DFT results

crystal; space group; system; functional; result; measured
tetragonal CdS2Zn; P-4m2; -2.4% (001) biaxial strain; GGA-PBEsol; strain perpendicular to the (001) plane 3.114 %; -
trigonal Al2RhTi; P3m1; -; GGA-PBEsol; atomic volume 15.2 Å³/atom; -
cubic AgCo2Ge; Fm-3m; lattice fixed to that of LiCo2Ge; DFT-LDA; "electronic DOS in a window of about ±0.2 eV centered on the Fermi energy 0.800 states/eV per atom; mean carrier speed at the Fermi energy 2.491 10⁵ m/s; maximum spin magnetic moment on a single atom 0.000 μB"; -
tetragonal NiP4Si3; I-42m; -1% (001) biaxial strain; GGA-PBEsol; atomic volume 17.1 Å³/atom; unstrained NiP4Si3 (I-42m): volume = 17.22 Å³/atom (diffraction)